First-principles data

1. ThPdSn [F-43m], (110) surface, 11.9 Å film: HSE06 calculated Eg 0.00 eV
2. rhombohedral ordered InP0.8As0.2(11-20) surface [#160], thickness t = 4.2 Å: AM05 calculated Eg 1.90 eV
3. In2GaSe2S, nanosheet: PBE0@PBE calculated Eg 2.90 eV
4. cubic Ge3C5 [#215]: PBE calculated Eg 1.11 eV
5. monoclinic ordered WSe1.5S0.5 [#8]: LDA calculated Eg 0.93 eV
6. tetragonal Ru2Fe4CoNi5 [#107]: r2SCAN calculated Eg 0.00 eV
7. tetragonal Li2CN2 [#139]: PBE0@PBE calculated Eg 5.57 eV
8. tetragonal InAl2PAs2(100) surface [#119], thickness t = 4.1 Å: HSE06@PBE calculated Eg 2.23 eV
9. orthorhombic LiGaS2 [#31]: HSE06@PBE calculated Eg 2.57 eV [observed: LiGaS2 (orthorhombic Pna21): band gap 4.15 eV (single crystal, optical absorption)]
10. Ti4CN3 [C2/m]: LDA calculated Eg 0.00 eV
11. TiSnSi2O8 [P3m1]: PBEsol calculated Eg 3.48 eV
12. scheelite HfGeO4(101) surface, thickness t = 8.8 Å: PBE calculated Eg 3.33 eV
13. trigonal LuF3(10-10) surface [#164], thickness t = 10.1 Å: HSE06@PBE calculated Eg 9.20 eV
14. orthorhombic AgCuS(010) surface [#63], thickness t = 13.4 Å: LDA calculated Eg 0.16 eV [observed: bulk AgCuS (room-temperature orthorhombic (beta), Cmc21): band gap 0.9 eV (optical diffuse reflectance)]
15. stishovite (SiO2) [P42/mnm], (100) surface, 6.3 Å film: HSE06@PBE calculated Eg 6.61 eV [observed: bulk SiO2 (P42/mnm): optical gap 8.75 eV (single crystal, 290 K, optical absorption threshold)]
16. TiO2, (001) film, about 9 Å thick, with Se for the outermost O: HSE06 calculated Eg 2.71 eV
17. rhombohedral AlBN2(11-20) surface [#160], thickness t = 8.5 Å: r2SCAN calculated Eg 3.02 eV
18. Pb2TeS [R-3m]: optB88-vdW calculated Eg 0.58 eV
19. orthorhombic CdHg5Zn2S4Se4 [#38]: PBE0 calculated Eg 1.44 eV
20. hexagonal MoPb2(0001) surface [#180], thickness t = 10.1 Å: LDA calculated Eg 0.00 eV
21. CdCl2-type NiCl2, nanosheet, number of layers: 2: PBE calculated Eg 1.10 eV [observed: bulk NiCl2 (R-3m): band gap 4.7 eV (single crystal, 100 K, photoconductivity)]
22. rhombohedral WSSe [#160], nanosheet, number of layers: 2: r2SCAN calculated Eg 1.18 eV [observed: WSSe (R3m): optical gap 1.84 eV (film, 1 layer, photoluminescence band centre)]
23. 2H-WS2 [P63/mmc]: LDA calculated Eg 0.92 eV [observed: band gap 1.3 eV (2H, bulk)]
24. W2Mo [I4/mmm]: optB88-vdW calculated Eg 0.00 eV